Calculated properties

Pb3Cd3SSe5 (P3m1) by r2SCAN => calculated smallest direct gap 1.045 eV
LaNi4Ge (No. 65) by RPA@r2SCAN (remark: doubtful: it includes the strain energy of another functional's geometry) => energy of formation -0.39 eV per atom
AuNiSn (No. 189) by PET-OMAD-S (machine-learned potential) => volume 16.4 Å³ per atom
MgMnTeO6 (No. 149), at 4 GPa by mTASK (remark: not the ground state) => net moment 0.33 μB per atom
Sr2CaNSb (Imma) by HSE06 => hole mass (harmonic mean over directions) 0.218 m_e
CaIrO3-type ZnGeO3 by revTPSS (remark: doubtful) => calculated smallest direct gap 2.017 eV
Mn3Sn (P63/mmc), +1.2% shear strain between [0001] and [1-100] by PBEsol => density of states within about 0.2 eV of the Fermi level 1.044 states/eV per atom, spin polarisation near the Fermi level 23.26 %, largest spin moment on one atom 1.660 μB, energy relative to the unstrained cell 0.401 meV/atom, shear stress 0.775 GPa [observed: unstrained Mn3Sn (P63/mmc): ordered moment = 3 μB (for Mn, by neutron diffraction)]
MgZn5S6 (C222), -3% uniaxial strain along [001], other dimensions held by PET-OMAD-S+D3(BJ) (machine-learned potential) => energy relative to the unstrained cell 5.461 meV/atom, uniaxial stress, positive in tension -3.095 GPa
Fe2NiZnN (No. 123) by HSE06 (remark: doubtful: it includes the strain energy of another functional's geometry) => energy of formation -0.05 eV per atom
FeCo2Rh (No. 119) by HISS => calculated band gap 0.00 eV
PdAgSn6 (No. 148) by PET-OMat-S (machine-learned potential) => volume 25.7 Å³ per atom
RuCu2Al3 (No. 164) by r2SCAN => energy of formation -0.44 eV per atom
ordered Hg0.25Cd0.75Se0.5Te0.5 (No. 156) by HSE06 => calculated band gap 0.55 eV
Mo3SSe5 (No. 8) by rev-vdW-DF2 => volume 20.1 Å³ per atom
HfZr5N5 (No. 12) by PBEsol => volume 12.8 Å³ per atom
Ti4RuRh (No. 123) by r2SCAN => reflectance at 589 nm 59.69 %, refractive index at 589 nm 4.270, extinction coefficient at 589 nm 3.821, refractive index at 193 nm 1.005, extinction coefficient at 193 nm 2.596
Sr2YO3F (P4/nmm) by HSE06 => density 4.594 g/cm³, mean distance to the nearest neighbour 2.256 Å, lattice constant a 4.298 Å, lattice constant c 12.96 Å, mean distance from the Y site to its 5 nearest neighbours 2.171 Å
In2Au4SbBi (Fmmm) by WC (remark: doubtful) => density of states within about 0.2 eV of the Fermi level 0.431 states/eV per atom
Zr3Pd4Si4 (Immm) by MACE-MPA-0 (machine-learned potential) => energy of formation -0.89 eV per atom
Ti5Co2 (No. 15) by PBEsol => bulk modulus 113 GPa
K2BaMnV2O8 (No. 164) by PBEsol+DMFT => calculated band gap 3.06 eV
GeTiO3 (No. 38) by MACE-MPA-0 (machine-learned potential) (remark: without LO-TO splitting) => top optical phonon 621 cm⁻¹
PtCoO2 (R-3m), +3% uniaxial strain along [0001], other dimensions held by AM05 => density of states within about 0.2 eV of the Fermi level 0.298 states/eV per atom, mean Fermi velocity 4.408 10⁵ m/s, energy relative to the unstrained cell 17.72 meV/atom, uniaxial stress, positive in tension 17.48 GPa
Ir5Ag (No. 123), on the lattice of Ir5Cu by PET-OMAD-S (machine-learned potential) => bulk modulus 389 GPa